crystal, symmetry, method, enthalpy of formation [eV per atom], expt.
Nb32Ge15B, Cm, DFT (r2SCAN), -0.5, -
Cs2HfO3, No. 64, r2SCAN+rVV10, -2.7, -
Ba2Hg5In, Pmmn, DFT (r2SCAN), -0.5, -
Mg3Pd13Si2, P4/mmm, DFT (r2SCAN), -0.6, -
Ta3IrAl2, No. 191, DFT (r2SCAN), -0.4, -
CaBi2O4, No. 15, hybrid DFT (HSE06), -1.7, -
MgAs2O5, No. 14, DFT (r2SCAN), -1.8, -
Ag3Ta4O12, No. 204, DFT (r2SCAN), -2.3, -
ordered Cs3Ga2W1.5Mo1.5Te7, No. 8, r2SCAN+rVV10, -0.7, -
TaWS, No. 129, vdW-DF3-opt2, -0.5, -
La2BN3, No. 63, DFT (r2SCAN), -1.5, -
TaNS, P213, r2SCAN+rVV10, -1.2, -
Ni6Cu12O, P21/m, DFT (r2SCAN), 0.0, -
Mg4Mo3O12, Pnma, r2SCAN+U, -2.4, -
Li4TlBiO6, No. 5, DFT (r2SCAN), -1.5, -
Mg6Zr2C, No. 166, DFT (r2SCAN), -0.2, -
V11S21, R-3, DFT (r2SCAN), -1.0, -
CaMgSbCl, No. 166, r2SCAN+rVV10, -1.6, -
NiTiO3, No. 12, DFT (r2SCAN), -2.4, "NiTiO3 (R-3): formation enthalpy -1202 kJ/mol (298 K, Kubaschewski's thermochemical tables)"
PbCdTeO6, No. 163, DFT (r2SCAN), -1.1, -
Na7C18(BH4)3, No. 156, r2SCAN+rVV10, -0.2, -
CaCN2, No. 166, DFT (r2SCAN), -1.0, formation enthalpy -83.8 kcal/mol (298 K)
TaIrSi, No. 216, r2SCANh, -0.9, -
SnTe, No. 216, r2SCAN+rVV10, 0.1, SnTe (Fm-3m): formation enthalpy -59.4 kJ/mol
La2Ta2O7Cl2, No. 12, DFT (r2SCAN), -3.3, -
orthorhombic NiGe, -, DFT (r2SCAN), -0.3, -
Lu4HfS8, No. 12, r2SCAN+D4, -2.2, -
LiGa3Te5, No. 198, r2SCAN+rVV10, -0.5, -
SrSc2S4, Cmcm, r2SCAN+rVV10, -2.3, -
LiNi4Ga3Rh4O16, No. 115, DFT (r2SCAN), -1.4, -
Ag2In2TeS3, C2, HSE06+D3, -0.5, -
ZnAlAsS, No. 160, r2SCANh, -0.8, -